Calculated properties

Task: estimate the PET-MAD-S 1.6 (machine-learned potential) result for PdPt2AgO6 (palladium platinum silver oxide) (Cmmm) (under biaxial strain of +1.6% in the (001) plane).
Answer: mean atomic volume 12 Å^3/atom

Q: What does PET-MAD-S 1.6 (machine-learned potential) give for the Zr-Zn-Al compound Zr2Zn3Al3 (Pmmm)?
A: The mean atomic volume is 17 Å^3/atom.

Task: estimate the PET-MAD-S 1.6 (machine-learned potential) result for the Hf-Ti-Ga compound HfTi2Ga4 (Immm) (under 4 GPa pressure) (remark: doubtful: it relaxed to a cell whose proportions differ from the given one's by over 8%).
Answer: mean atomic volume 16 Å^3/atom

Q: What does HSE06 hybrid DFT give for Ge2Bi2Te5 (P1) (P1 order with 61% unlike pairs)?
A: The mean atomic volume is 33 Å^3/atom.

Q: What does DFT (PBEsol) give for InSeO3Cl (P2_1/m)?
A: The mean atomic volume is 18 Å^3/atom.

Q: What does r2SCAN+D3(BJ) give for NbMoS4 (niobium molybdenum sulfide) (P2/m)?
A: The mean atomic volume is 19 Å^3/atom.

Q: What does r2SCAN meta-GGA give for Ti3VC2P2 (P-3m1)?
A: The mean atomic volume is 12 Å^3/atom.

Task: estimate the MACE-MPA-0 (machine-learned potential) result for CuMoO4-III (P-1) (-1% biaxial strain in the (001) plane).
Answer: mean atomic volume 12 Å^3/atom
When unstrained CuMoO4 (P-1) is measured, the volume is 11.13 Å³/atom (diffraction).

Q: What does r2SCAN+D3(BJ) give for As2Te5 (C2/m) (under biaxial strain of +2% in the (100) plane)?
A: The mean atomic volume is 32 Å^3/atom.

Q: What does DFT (PBEsol) give for Pt2Si3 (platinum silicide) (P-4c2)?
A: The mean atomic volume is 15 Å^3/atom.

Task: estimate the r2SCAN meta-GGA result for Pt2BiSbAs2 (P2_1).
Answer: mean atomic volume 21 Å^3/atom

Task: estimate the r2SCAN meta-GGA result for Y2BiTe (Fd-3m).
Answer: mean atomic volume 30 Å^3/atom

Task: estimate the r2SCAN+D3(BJ) result for C18H16Cl2N4O2Te2 (P-1).
Answer: mean atomic volume 12 Å^3/atom

Task: estimate the PET-OMat-S+D3(BJ) (machine-learned potential) result for C36H32O4 (P-1) (under 3 GPa pressure).
Answer: mean atomic volume 8 Å^3/atom
As measured, C36H32O4 (P-1) at ambient pressure has a volume of 9.75 Å³/atom (293 K, diffraction).

Q: What does HSE06 hybrid DFT give for ZnAl2SnN4 (zinc aluminum tin nitride) (I-42m)?
A: The mean atomic volume is 12 Å^3/atom.

Q: What does r2SCAN meta-GGA give for the Ir-Ni compound Ir8Ni (I4/mmm) (under 5 GPa pressure)?
A: The mean atomic volume is 14 Å^3/atom.

Task: estimate the MACE-MPA-0 (machine-learned potential) result for Sn9Si7 (tin silicide) (P3m1) (under biaxial strain of -1.5% in the (0001) plane).
Answer: mean atomic volume 28 Å^3/atom

Task: estimate the rev-vdW-DF2 result for CoAsO4 (C2/m).
Answer: mean atomic volume 11 Å^3/atom

Q: What does WC give for Sn3SeTe2 (P-3m1) (-0.5% uniaxial strain along [0001])?
A: The mean atomic volume is 29 Å^3/atom.

Q: What does HSE06 hybrid DFT give for LaAu6Si2 (lanthanum gold silicide) (P4/mmm) (under biaxial strain of +0.8% in the (001) plane)?
A: The mean atomic volume is 19 Å^3/atom.

Q: What does DFT-LDA give for the Ta-Ni compound Ta7Ni (I4/mmm)?
A: The mean atomic volume is 16 Å^3/atom.

Q: What does DFT (PBEsol) give for chalcopyrite MgSiN2 (I-42d) (+2.4% biaxial strain in the (001) plane)?
A: The mean atomic volume is 11 Å^3/atom.

Q: What does PET-OMat-S (machine-learned potential) give for Na2PdSe2 (Cmc21)?
A: The mean atomic volume is 23 Å^3/atom.

Q: What does r2SCAN+D3(BJ) give for InAlS2Se (Cmc2_1) (under biaxial strain of +3% in the (010) plane)?
A: The mean atomic volume is 24 Å^3/atom.

Q: What does HSE06 hybrid DFT give for Hf3Sc3CoSb2 (hafnium scandium cobalt antimonide) (P-62m)?
A: The mean atomic volume is 21 Å^3/atom.

Task: estimate the r2SCAN meta-GGA result for CdAl4Sb4S (R3m).
Answer: mean atomic volume 29 Å^3/atom

Q: What does SG4 give for Sr2CoGe (strontium cobalt germanide) (R3m) (ε_[0001] = -1%, uniaxial)?
A: The mean atomic volume is 30 Å^3/atom.

Task: estimate the r2SCAN+SOC result for Ruddlesden-Popper Ba4Zr3S10 (I4/mmm) (ε_[110] = -1.5%, uniaxial).
Answer: mean atomic volume 26 Å^3/atom

Q: What does PET-OMat-S+D3(BJ) (machine-learned potential) give for C14H16P2S6 (P-1) (under 4 GPa pressure)?
A: The mean atomic volume is 10 Å^3/atom.

Q: What does WC give for the Co-Ni-Sn compound CoNiSn (F-43m) (remark: not the ground state)?
A: The mean atomic volume is 15 Å^3/atom.
Measurements on CoNiSn (P63/mmc) find a volume of 12.76 Å³/atom (diffraction).

Task: estimate the r2SCAN+D3(BJ) result for AgSb2Br12 (P-1).
Answer: mean atomic volume 31 Å^3/atom

Q: What does MACE-MPA-0 (machine-learned potential) give for Mg2Ni2Si3 (C2/m) (at 4 GPa)?
A: The mean atomic volume is 14 Å^3/atom.